Computed values

When CaZn5 (P6/mmm) is measured, the formation enthalpy is -138.1 kJ/mol (ξ). At the WC level, CaZn<sub>5</sub> [P6/mmm] shows a formation energy from the elements of -0.2 eV per atom.

According to DFT-PBEsol, Sc<sub>3</sub>In<sub>2</sub>AlN<sub>6</sub> [P3m1] (+0.75% biaxial strain in the (0001) plane) has a computed smallest valence-to-conduction band gap at the same k-point of 1.237 eV.

Experiment gives unstrained SiO2 (C2221) a volume of 15.08 Å³/atom (diffraction). At the DFT-PBE level, orthorhombic tridymite (SiO<sub>2</sub>) [C222<sub>1</sub>] (+0.5% uniaxial strain along [100]) shows an atomic volume of 16 Å3/atom.

According to SevenNet-0+D3(BJ) (machine-learned potential), BiScAl<sub>2</sub>O<sub>6</sub> [P2<sub>1</sub>/c] has a softest optical mode frequency at q = 0 (negative if unstable) of -67.08 cm⁻¹.

At the DFT-PBE level, ZrTiSi<sub>2</sub> [Pmn2<sub>1</sub>] (-1.5% uniaxial strain along [100]) shows a longest Ti bond length in the first coordination shell of 2.799 angstrom and a mean transverse normal strain of 0.457 %.

According to DFT-PBE, ScCu<sub>2</sub>InO<sub>4</sub> [P-3m1] (-3% biaxial strain in the (0001) plane) has a lattice constant a of 3.203 angstrom, a c-axis lattice parameter of 11.78 angstrom, a crystal density of 5.565 g/cm3, a mean NN distance of 1.924 angstrom, a shortest Cu–neighbor distance in the first coordination shell of 1.844 angstrom and a longest Cu bond length in the first coordination shell of 1.861 angstrom.

At the DFT-HSE06 level, In<sub>3</sub>Al<sub>3</sub>N<sub>4</sub>As<sub>2</sub> [P3m1] shows a computed band gap of 0.0 eV.

At the RPBE+D3 level, Ba<sub>3</sub>O<sub>2</sub>Te [I4/mmm] (remark: doubtful: it includes the strain energy of another functional's geometry) shows a formation energy from the elements of -1.9 eV per atom.

According to DFT-PBE, TaW<sub>5</sub>N<sub>6</sub> [Pm] (+1.6% biaxial strain in the (001) plane) has a mean density of states in a window of roughly ±0.4 eV centred on E<sub>F</sub> of 0.489 states/eV per atom, an E(ε) − E(0) of 8.759 meV per atom and an average in-plane stress (σ<sub>xx</sub> + σ<sub>yy</sub>)/2 (tensile > 0) of 8.379 GPa.

Experiment gives Sn (beta-Sn, body-centred tetragonal, I41/amd) a highest zone-centre phonon of 125.1 cm⁻¹ (300 K, Raman scattering). According to DFT-PBE, hexagonal diamond Sn (remark: without LO-TO splitting) has a highest Γ-point phonon frequency of 180 cm⁻¹.

According to DFT-PBEsol, HfSnS4 [P-3m1] (at 0.5 GPa) has an orientationally averaged effective hole mass (harmonic average) of 0.641 m_0.

According to DFT-PBEsol, BaPbZrHfO<sub>6</sub> [Pmmm] (on the lattice of BaPbZrTiO6) has a mean NN distance of 2.190 angstrom and a ⟨d<sub>NN</sub>⟩ (Hf site, 6-fold coordination) of 2.024 angstrom.

At the DFT-r2SCAN level, Nb3MoSe8 [Pmm2] (+3% biaxial strain in the (010) plane) (remark: doubtful: it includes the strain energy of another functional's geometry) shows an E(ε) − E(0) of 5.198 meV per atom.

At the LDA (VWN) level, a sheet of WMoSe4 shows a computed band gap of 0.0 eV.

Experimentally, FeP (Pnma) has a volume of 11.80 Å³/atom (diffraction). At the DFT-PBEsol level, MnP-type FeP shows an atomic volume of 11 Å3/atom.

As measured, unstrained InN (P63mc) has a band gap of 0.7 eV (approximate). According to HSE03, wurtzite InN [P6<sub>3</sub>mc] (+2.4% biaxial strain in the (0001) plane) (remark: doubtful: the step to a band edge, which was taken from another method's bands, may not hold here) has a computed smallest valence-to-conduction band gap at the same k-point of 0.195 eV.